1. TiTe (Pnma), on the lattice of ZrTe: HISS calculated VBM–CBM gap 0.00 eV
2. rock-salt LaO (Fm-3m), +3% biaxial strain in the (001) plane: DFT (PBEsol) phonon contribution to the basal-plane electrical resistivity at 300 K 19.15 μΩ-cm, c-axis ρe-ph at 300 K 17.47 μΩ-cm, λe-ph 0.635, electronic MFP λe (T = 300 K) 5.113 nm [experiment: unstrained LaO (Fm-3m): electron–phonon coupling constant = 0.68 (polycrystal, by McMillan's formula, McMillan equation); unstrained LaO (NaCl type, Fm-3m): resistivity = 270 μΩ cm (300 K)]